Calculated properties

formula  space group  case  method  remark  result  expt.
CuZn2InS4  Pmn21, #31  -  DFT-r2SCAN  -  E_f -0.80 eV atom⁻¹  -
CuGeAsSe  R3m, #160  -  DFT-HSE06  -  total magnetic moment per atom 0.00 μ_B/atom  -
Y3Si6N11  P4bm  -  DFT-r2SCAN  -  degree of elongation of the equilibrium particle shape 1  -
La2AlTe  Cmcm, #63  -  DFT-r2SCAN  -  minimum anti-site pair energy 1.13 eV  -
Ca3Cu3Ga8  Immm  -  DFT-r2SCAN  -  volume 17.8 A^3/atom  -
Zn2Co3O8  C2/m, #12  -  DFT-r2SCAN  -  volume 9.7 A^3/atom  -
Nb2SnB  P63/mmc  (0001) surface  DFT-r2SCAN  -  DFT-r2SCAN adsorption energy of atomic hydrogen -1.288 eV  -
ScRh16Pt7  Cm, #8  (100) facet  DFT-r2SCAN  -  surface formation energy 2.49 J/m²  -
Sc5ZrN4  C2/m, #12  (001) facet  DFT-r2SCAN  -  surface formation energy 1.81 J/m²  -
Ti8O13  R-3, #148  -  DFT-r2SCAN  -  E_f -3.19 eV atom⁻¹  -
AgFeMo2O8  C2/c, #15  -  r²SCAN+rVV10  -  maximum local moment m_max 3.89 Bohr magnetons; spontaneous magnetization 0.00 T; ferromagnetic stabilization energy relative to the lowest competing magnetic order -10 meV per magnetic atom  -
ordered Ag2GaBSe3.875S0.125  P1, #1  -  DFT-HSE06  -  total magnetic moment per atom 0.00 μ_B/atom  -
LaMg11Hg  C2/m, #12  -  DFT-r2SCAN  -  volume 23.5 A^3/atom  -
MgZnGe  Pnma, #62  -  DFT-r2SCAN  -  shear modulus 28 GPa; elastic modulus (E) 75 GPa  -
BaInAlSe4  P4/nbm, #125  -  r²SCAN+rVV10  -  total magnetic moment per atom 0.00 μ_B/atom  -
YSn2  Cmcm  (131) surface  DFT-r2SCAN  -  surface formation energy 0.88 J/m²  -
UCo2Si2  I4/mmm, #139  -  DFT-r2SCAN  -  spin polarization of the current (negative for minority spin) -71 %; lowest Drude plasma frequency in any crystal direction 3.67 eV; maximum plasma frequency over all directions 4.27 eV; ρ × λ 15.4 10⁻¹⁶ Ω m²; product of bulk resistivity and mean free path along the most favourable axis 14.2 10⁻¹⁶ Ω m²; resistivity scaling figure of merit ρ_0 × λ (worst axis) 16.1 10⁻¹⁶ Ω m²  -
ilmenite-type ZnGeO3  R-3, #148  -  r²SCAN+rVV10  -  density 6.32 g/cm³; energy above the convex hull of competing phases 13 meV/atom; atomization energy per atom 4.68 eV atom⁻¹  -
GdMgPt  P-62m, #189  -  DFT-r2SCAN  -  maximum local moment m_max 7.17 Bohr magnetons; spontaneous magnetization 1.36 T; absolute value of the spin polarization at E_F 27 %; ferromagnetic stabilization energy relative to the lowest competing magnetic order 11 meV per magnetic atom  saturation moment per atom = 2.407 μB (saturation magnetization)
KSrMnO4  P212121, #19  -  r²SCAN+U  the magnetic order is undecided  total magnetic moment per atom 0.29 μ_B/atom  -
PtGa8Ge3Br32  C2/m  -  rev-vdW-DF2  -  maximum local moment m_max 1.05 Bohr magnetons; spontaneous magnetization 0.02 T  -
LiGeSbTe3  P1, #1  -  r²SCAN+rVV10  -  shear modulus 20 GPa; elastic modulus (E) 49 GPa  -
Y7In8AlTe16  R-3m, #166  -  HSEsol  -  computed VBM–CBM gap 0.00 eV  -
ZrNi2Al5  I4/mmm, #139  (116) facet, no spin  DFT-r2SCAN  -  surface formation energy 1.83 J/m²  -
ordered Mg0.8Cd0.2Te  I-4, #82  gap: HSE06, wavelength: 589, thickness: 500  r²SCAN with independent particles and HSE06's gap  -  polarization-dependent absorption edge shift 0.00 eV; absorption coefficient at 589 nm 0.00 per μm; maximum theoretical power conversion efficiency (PCE) of a solar absorber layer 500 nm thick 4.7 %; high-frequency dielectric constant ε_∞ in the independent-particle approximation 5.47; Abbe number V_d 10.3  -
GdRhTe  F-43m, #216  (210) facet  r²SCAN+rVV10  -  surface formation energy 1.26 J/m²  -
BaLa2ZnO5  I4/mcm, #140  -  DFT-HSE06  -  computed VBM–CBM gap 4.67 eV  optical gap = 4.7 eV (roughly, from a Tauc plot for an indirect gap, at an unstated temperature, by diffuse reflectance, on a powder)
BaCa2I6  P-31m, #162  -  DFT-r2SCAN  -  total magnetic moment per atom 0.00 μ_B/atom  -
BiTaO4  Pnna, #52  -  DFT-r2SCAN  without LO-TO splitting  highest optical phonon frequency at Γ 902 1/cm  -
Nb2MoSi  P42/nbc, #133  no spin  DFT-r2SCAN  -  volume 16.2 A^3/atom  -
YB6  Pm-3m, #221  -  r²SCAN+rVV10  -  total magnetic moment per atom 0.00 μ_B/atom  -
Ta4BeAl  I422, #97  -  r²SCAN+rVV10  -  E_f -0.18 eV atom⁻¹  -